Computed values

At the GGA-PBEsol level, Ni4In3Si3 (Pm, no. 6) shows a density of 7.400 g/cm³, a mean distance to the nearest neighbour of 2.408 Å, a lattice constant a of 5.416 Å, a lattice constant b of 3.976 Å, a lattice constant c of 6.913 Å and a β of the conventional cell of 90.19 °. At the LDA level, InCl (I4/mmm, no. 139) shows an electron effective mass of 0.40 electron masses. According to r²SCAN, NaLi2Bi3S6 (C2/m, no. 12) (under biaxial strain of +1.5% in the (010) plane) has a lowest optical phonon at the zone centre (negative if imaginary) of -68.98 cm⁻¹, a mean electronic relative permittivity of 8.140 and a long-wavelength refractive index (mean over directions) of 2.853. According to rVV10, AlB3N4 (Imm2, no. 44) (3 GPa) has a volume of 9.6 Å³ per atom. At the HSE level, hexagonal CdSe shows a theoretical band gap of 1.31 eV. Experiment gives it a band gap of 1.7 eV (bulk). According to HSE06@PBE, AlBN2 (P3m1, no. 156) (10 GPa) has a theoretical smallest direct gap of 6.433 eV. At the LDA level, Ag2Cu3AuSn2 (Pm, no. 6) (under biaxial strain of +0.5% in the (001) plane) shows a longest distance from Cu to its first shell of neighbours of 2.983 Å and a strain normal to the (001) plane of -0.634 %. According to PET-OMAD-S+D3(BJ) (machine-learned potential), Al4As3Sb (R3m, no. 160) (under biaxial strain of +1.2% in the (10-10) plane) has an energy relative to the unstrained cell of 2.566 meV/atom and a mean in-plane stress, positive in tension of 1.446 GPa. According to MACE-MPA-0 (machine-learned potential), Mn3SnN (R-3m, no. 166) (under biaxial strain of +0.8% in the (0001) plane) (remark: doubtful) has an energy relative to the unstrained cell of 0.891 meV/atom and a mean in-plane stress, positive in tension of 1.436 GPa. According to GGA-PBE, 2H-CuInO2 (P63/mmc, no. 194) (remark: doubtful: the gap is so narrow that the bands may be inverted) has an electron effective mass of 0.48 electron masses. At the GGA-PBEsol level, LuGaO3 (C2/m, no. 12) shows an electron effective mass of 0.34 electron masses. At the MACE-MPA-0 (machine-learned potential) level, SnSiS4 (Fmm2) shows a formation energy of -0.43 eV per atom. At the r²SCAN+D4 level, Cd5Se4Te (I-4m2, no. 119) (remark: doubtful: it includes the strain energy of another functional's geometry) shows a formation energy of -0.69 eV per atom. According to r²SCAN, Ba2PbTiO6 (Fm-3m, no. 225) has a lowest optical phonon at the zone centre (negative if imaginary) of 62.81 cm⁻¹. At the r²SCAN level, Ta2NbC3 (P-6) shows a formation energy of -0.20 eV per atom. At the GGA-PBE level, BaSrTi2O6 (Fm-3m, no. 225) (+2.25% [001]/[110] shear strain) shows a hole mass (harmonic mean over directions) of 1.163 m_e, an energy relative to the unstrained cell of 2.313 meV/atom and a shear stress of 2.604 GPa. At the GGA-PBE level, Cs2NaCl3 (P-3m1, no. 164) (remark: doubtful; without LO-TO splitting) shows a highest zone-center phonon of 363 cm⁻¹. According to PBE+D3(BJ), MoSSe (P63mc) has a theoretical band gap of 0.67 eV. As measured, MoSSe (P3m1) has an optical gap of 1.68 eV (film, 1 layer, photoluminescence). At the r²SCAN level, Fe5CoTe6 (P-3m1) shows a magnetic moment of 1.18 μB per atom. At the r²SCAN level, Ni2Al (P-3m1, no. 164) (under uniaxial strain of +1.5% in the [11-20] direction) shows a volume of 11.2 Å³ per atom. According to vdW-DF-cx, PtCu2 (P-3m1, no. 164) has a formation energy of -0.09 eV per atom. According to PW91, KBiHf2O6 (Pmm2, no. 25) (under uniaxial strain of -3% in the [010] direction) has a theoretical smallest direct gap of 3.574 eV. According to LDA, Pd (Fm-3m, no. 225) has a bulk modulus of 227 GPa. Experimentally, it has a bulk modulus of 180.8 GPa (298 K, isothermal). According to r²SCAN, Mn4Co4CN (P4/mmm) (remark: doubtful: it includes the strain energy of another functional's geometry) has a formation energy of -0.02 eV per atom.